BaRh3Pb2 (P6mm, hexagonal) | DFT (r2SCAN) | V/N: 22.3 Å³ per atom
zinc-blende aluminum monophosphide (F-43m, cubic) | hybrid DFT (HSE06) | theoretical smallest direct gap: 4.20 eV; vs measured: smallest direct gap 3.6 eV (298 K, at zone centre)
CaMnSi2O6 (C2/c, monoclinic) | DFT (r2SCAN) | V/N: 11.5 Å³ per atom; vs measured: volume 11.65 Å³/atom (diffraction)
TbSI (Pca21, orthorhombic) | DFT (PBE) | ΔH_f: -1.75 eV per atom
Ti3RhIr2Bi3 (Imm2, orthorhombic) | r2SCAN+rVV10 | ΔH_f: -0.57 eV per atom
K3VSnAs4 (P21, monoclinic) | hybrid DFT (HSE06) | theoretical band gap: 1.09 eV
LiCuVF7 (P-1, triclinic) | r2SCAN+U | largest atom-resolved magnetic moment: 0.76 Bohr magnetons | magnetization: 0.00 T | energy change from FM to the most stable non-FM ordering: -16 meV per magnetic atom
KNiAs (P4/nmm) | DFT (r2SCAN) | magnetic moment per atom: 0.00 μB/atom
AgMgRhBr6 (Fdd2, orthorhombic) | r2SCAN+rVV10 | ΔH_f: -0.87 eV per atom
TlAu3Se2 (P-3m1, trigonal) | HSEsol | theoretical band gap: 1.05 eV
UO3 (uranic oxide) (P2/m, monoclinic) | DFT (r2SCAN) | magnetic moment per atom: 0.00 μB/atom
CsInTe2 (C2/c, monoclinic) | DFT (r2SCAN) | theoretical smallest direct gap: 2.16 eV
EuO3H5Cl (P21, monoclinic) | the learned potential PET-OMATPES, at its own relaxed structure and not DFT's | volume from machine-learning force field relaxation without DFT refinement: 11.57 Å³ per atom | MLIP formation energy of the MLIP-relaxed structure: -1.493 eV per atom | energy above hull after MLIP-only relaxation: 43 meV atom⁻¹
LiTlZn2O4 (I-42m, tetragonal) | DFT (r2SCAN) | bulk modulus B: 101 GPa
Zr2TaC3 (C2/m, monoclinic) | DFT (PBE) | ΔH_f: -0.81 eV per atom
CsNbI4Cl2 (C2/m, monoclinic) | HSEsol | V/N: 39.5 Å³ per atom